Compound  Space group  Method  Result  expt.
MgCdTe₂  R3m, rhombohedral  r²SCAN  calculated band gap 1.83 eV  -
Li2MgBr4  Cmmm  HSE  a-axis lattice constant 7.821 Å; b-axis lattice constant 11.04 Å; unit-cell parameter c 3.860 Å; D_calc 3.565 g cm⁻³; average nearest-neighbor distance ⟨d_NN⟩ 2.689 Å; shortest Br–neighbor distance in the first coordination shell 2.661 Å  a = 7.779, b = 11.043, c = 3.865 Å (318 K, neutron powder diffraction, on the paper's own axes)